C7H8N2O2 (Cc): theory against experiment

Volume: calculated: rVV10 8.866 Å³/atom; r2SCAN+D3(BJ) 8.824 Å³/atom; r2SCAN+rVV10 8.71 Å³/atom; HSE06+D3 9.124 Å³/atom | measured: 9.56 Å³/atom (150 K, diffraction)
Band gap: calculated: DFT-HSE06 2.71 eV; PBEsol+D3(BJ) 1.94 eV; AK13 2.25 eV; r2SCAN+rVV10 2.04 eV; rVV10 1.72 eV; r2SCAN+D3(BJ) 2.06 eV; HSEsol 2.73 eV; HSE06+D3 2.76 eV | measured: 2.49 eV (optical gap, powder, diffuse reflectance)